Simulation summary

| Compound | Space group | System | Functional | Result | measured |
|---|---|---|---|---|---|
| C54 TiSi2 | Fddd | Hf substituting for Ti, 25% Hf | GGA-PBE | lattice constant a 4.871 Å; lattice constant b 8.367 Å; lattice constant c 8.659 Å; mean distance from the doped site to its 10 nearest neighbours 2.756 Å; change in volume per atom 3.827 % | - |
| Ti4GaAl3 | Pmmm | Zr substituting for Ti, 1 in 16 | GGA-PBE | lattice constant a 2.839 Å; lattice constant b 5.666 Å; lattice constant c 8.115 Å; mean distance from the doped site to its 12 nearest neighbours 2.895 Å; change in volume per atom 1.266 % | - |
| InAlPSb | R3m, No. 160 | Sb-site Sn (SnSb), 1 of 7 replaced | GGA-PBEsol | lattice constant a 4.174 Å; lattice constant c 21.32 Å; mean distance from the doped site to its 4 nearest neighbours 2.676 Å; change in volume per atom -0.577 % | - |
| Ga2Al2P3As | Pm, No. 6 | Ga-site Pb (PbGa) (next to 2 As and 2 P), biaxial strain: +3.6%, strain plane: (100) ({0001} in the hexagonal basis), Pb doping level: 12.5% | GGA-PBEsol | lattice constant a 6.713 Å; lattice constant b 4.038 Å; lattice constant c 6.986 Å; mean distance from the doped site to its 4 nearest neighbours 2.707 Å; change in volume per atom 0.806 % | - |
| SnSi5C6 | Cm, No. 8 | - | r2SCAN meta-GGA | lattice constant a 16.45 Å; lattice constant b 3.159 Å; lattice constant c 5.485 Å; density 4.091 g/cm³; mean distance to the nearest neighbour 1.895 Å; β of the conventional cell 109.4 ° | - |
| Ti2PtPdSi2 | Pmn21, No. 31 | Si-site As (AsSi) (next to 1 Pd, 3 Pt and 5 Ti), 1 of 8 replaced | GGA-PBE | lattice constant a 3.821 Å; lattice constant b 6.367 Å; lattice constant c 7.438 Å; mean distance from the doped site to its 9 nearest neighbours 2.639 Å; change in volume per atom 0.856 % | - |
| V6OsGe | Pm-3 | As substituting for Ge, 1 in 4 | GGA-PBE | lattice constant a 4.773 Å; mean distance from the doped site to its 12 nearest neighbours 2.669 Å; change in volume per atom -0.072 % | - |
| SnPb2Se2Te | C2/m | Sb substituting for Sn, 1 in 5 | GGA-PBEsol | lattice constant a 7.547 Å; lattice constant b 13.09 Å; lattice constant c 4.349 Å; mean distance from the doped site to its 6 nearest neighbours 2.955 Å; change in volume per atom 0.754 % | - |
| LuBi2O4Cl | P4/mmm, No. 123 | - | GGA-PBE | lattice constant a 3.855 Å; lattice constant c 9.040 Å | a = 3.823, c = 8.856 Å (diffraction) |
| NbWSe4 | P-6m2 | - | r²SCAN+D3(BJ) | lattice constant a 3.376 Å; lattice constant c 12.93 Å | - |
| Mg5ZnO6 | C2/m, No. 12 | Mg-site Cu (CuMg) (site 2 of 3), doped with 20% copper | r2SCAN meta-GGA | lattice constant a 15.36 Å; lattice constant b 3.005 Å; lattice constant c 5.127 Å; mean distance from the doped site to its 6 nearest neighbours 2.133 Å; change in volume per atom 0.633 % | - |
| Nb2WCN2 | Amm2, No. 38 | Nb-site Bi (BiNb) (next to 2 C and 4 N), 1 of 10 replaced | GGA-PBEsol | lattice constant a 2.883 Å; lattice constant b 2.952 Å; lattice constant c 15.34 Å; mean distance from the doped site to its 6 nearest neighbours 2.432 Å; change in volume per atom 2.646 % | - |
| Mg2SnGeO6 | R3 | In substituting for Sn, 1 in 4 | GGA-PBE | lattice constant a 5.188 Å; lattice constant c 13.95 Å; mean distance from the doped site to its 6 nearest neighbours 2.198 Å; change in volume per atom 0.530 % | - |
| Hf3Rh3Si2Ge | P3, No. 143 | Si-site Ga (GaSi) (next to 3 Hf and 6 Rh), 1 of 6 replaced | GGA-PBEsol | lattice constant a 6.495 Å; lattice constant c 3.853 Å; mean distance from the doped site to its 9 nearest neighbours 2.623 Å; change in volume per atom 0.630 % | - |
| Nowotny–Juza LiZnP | - | - | GGA-PBE | lattice constant a 5.750 Å; density 3.610 g/cm³; mean distance to the nearest neighbour 2.490 Å; mean distance from P to its 8 nearest neighbours 2.490 Å | a = 5.76 Å (filled zincblende) |
| TiTaRuCo | P4mm, No. 99 | Co-site Ni (NiCo), doped with 25% nickel | GGA-PBEsol | lattice constant a 3.027 Å; lattice constant c 6.157 Å; mean distance from the doped site to its 14 nearest neighbours 2.804 Å; change in volume per atom 0.107 % | - |